DFT results

crystal	symmetry	case	method	computed minimum direct band gap [eV]	measured
ordered CdS0.75Se0.25	No. 6	-	LDA	0.671	-
zinc monoselenide	No. 186	at the lattice parameters of ZnS	WC	1.877	unstrained ZnSe (zincblende, F-43m): band gap 2.82 eV (direct)
zinc-blende ZnTe	-	[110] axis strained uniaxially by -1.5%	LDA	0.803	unstrained ZnTe (F-43m): band gap 2.39 eV (2 K)
BiSbSe2Te	No. 160	biaxially strained by -1.5% in the (0001) plane	HSE06	0.725	unstrained BiSbSe2Te (alloy, R-3m): band gap 0.26 eV (5 K, onset of infrared transmittance)